DFT results

ordered K₀.₅Li₀.₅TaO₃ (space group R3) was studied in PBEsol, where its highest zone-center phonon frequency of the computed cell equals 934.5 cm-1. Within PET-MAD-S 1.6 (machine-learned potential), Mg6SSe5 (space group Cm) is found to have an atomic volume of 25.7 A^3/atom. Within LDA, Ag3Au3InSn (space group P-6m2) (3 + 3 superlattice) (remark: doubtful: it includes the strain energy of another functional's geometry) is found to have a heat of formation of -0.08 eV atom⁻¹. Within r2SCAN, a two-dimensional crystal of niobium diselenide (NbSe₂) (bilayer, one layer rotated by 180°, Se at the hollow site) is found to have a density of electronic states g(E) within roughly 0.2 eV on either side of the Fermi level of 0.841 states/eV per atom. A two-dimensional crystal of molybdenum disulfide (MoS₂) (bilayer, one layer rotated by 180°, S at the hollow site) was studied in rev-vdW-DF2, where its ionization potential (IP) equals 5.63 eV. tungsten tetraboride (WB₄) (space group Immm) was studied in r2SCAN, where its heat of formation equals -0.12 eV atom⁻¹. V₄Ga₂PN (space group P3̄m1) (1:1 superlattice) was studied in PBE, where its calculated density equals 6.066 g/cm3, its mean nearest-neighbour distance equals 2.281 angstrom, its a equals 3.095 angstrom, its lattice parameter c equals 12.81 angstrom, its mean interatomic distance between nitrogen and its 6 nearest neighbouring atoms equals 2.029 angstrom and its mean interatomic distance between phosphorus and its 6 nearest neighbouring atoms equals 2.275 angstrom. Co₃Ni (space group Imm2) was studied in EAM (force field), where its bulk modulus K equals 182 GPa. In2Al2P2BiSb (space group Pm) (3 + 3 superlattice) was studied in PBE, where its density of electronic states g(E) within roughly 0.4 eV on either side of the Fermi level equals 0.177 states/eV per atom. Within LDA, Bi2Zn (space group I4/mmm) is found to have a calculated energy gap of 0.00 eV. ordered In₀.₅Al₀.₂₅Ga₀.₂₅P (space group P4̄m2) (2:2 superlattice) was studied in PBEsol, where its atomic volume equals 22.7 A^3/atom. A two-dimensional crystal of InScSTe₂ (parallel-stacked bilayer, S on top of In) was studied in HSEsol, where its calculated energy gap equals 0.60 eV. Within PBE+D3(BJ), ordered MoTe₀.₅S₀.₅Se (space group R3m) (2:2 superlattice) is found to have an atomic volume of 20.1 A^3/atom. Within PET-OMAD-S (machine-learned potential), Ti₂GaC MAX phase is found to have an atomic volume of 13.3 A^3/atom. Within LDA, diamond-cubic germanium is found to have a bulk modulus K of 68 GPa. In the lab, Ge (Fd-3m) shows a bulk modulus of 77 GPa (diamond cubic). Within PBEsol+U, TiSnO₄ (space group Cmmm) (1:1 superlattice) is found to have an atomic volume of 11.4 A^3/atom. A two-dimensional crystal of Bi₂Se₂Te (bilayer, 180° twist, Se on top of Bi) was studied in PBE+D3(BJ), where its electron affinity χ equals 4.73 eV. FeCoNi (space group P3m1) was studied in PET-OMat-S (machine-learned potential), where its atomic volume equals 11.1 A^3/atom. Sn4SSe3 (space group Pm) was studied in rev-vdW-DF2, where its heat of formation equals -0.51 eV atom⁻¹. Within LDA (VWN), Hf₂Zr₂CN₃ (space group C2/m) (2:2 superlattice) is found to have a density of electronic states g(E) within roughly 0.4 eV on either side of the Fermi level of 0.281 states/eV per atom. Sn2SSe (space group Pmn21) was studied in rVV10, where its atomic volume equals 27.5 A^3/atom. Within MACE-MPA-0 (machine-learned potential), TiCrN₂ (space group P4/nmm) (4:4 superlattice) (remark: not the ground state) is found to have an atomic volume of 9.2 A^3/atom. tungsten (W) (space group Im3̄m) was studied in PBEsol, where its density of electronic states g(E) within roughly 0.4 eV on either side of the Fermi level equals 0.469 states/eV per atom. A two-dimensional crystal of tungsten disulfide (WS₂) was studied in RPBE, where its electron affinity χ equals 3.64 eV. CuTaO3 (space group R-3c) was studied in PBE, where its directional harmonic mean hole mass ⟨1/m_h*⟩⁻¹ equals 3.132 m_0. FeCoPt (space group I4mm) was studied in MACE-MPA-0 (machine-learned potential), where its stiffness matrix element C44 equals 105.9 GPa and its highest zone-center phonon frequency of the computed cell equals 210.0 cm-1. Within PBEsol, ordered In₀.₂₅Ga₀.₂₅Al₀.₅N (space group Pm) (2:2 superlattice) is found to have a calculated density of 5.168 g/cm3, a mean nearest-neighbour distance of 1.926 angstrom, an a of 5.593 angstrom, a cell parameter along the b axis of 3.223 angstrom, a lattice parameter c of 10.50 angstrom and a β (conventional cell) of 90.11 deg. L21 Co₂FeGe was studied in r2SCAN, where its maximum spin magnetic moment on a single atom equals 3.111 μ_B. Within LDA, AgCuAl (space group I4mm) is found to have a density of electronic states g(E) within roughly 0.4 eV on either side of the Fermi level of 0.241 states/eV per atom. silver oxide (Ag₂O) (space group Fm3̄m) was studied in PBE+D3, where its heat of formation equals 0.17 eV atom⁻¹. Experiment gives Ag2O (Pn-3m) a formation enthalpy of -30.56 kJ/mol (298 K). RuRhNi2 (space group P3m1) was studied in PBE, where its total magnetic moment per atom equals 0.14 μB per atom. Al₃PSbAs (space group Pmm2) (1:1 superlattice) was studied in MACE-MPA-0 (machine-learned potential), where its bulk modulus K equals 74 GPa.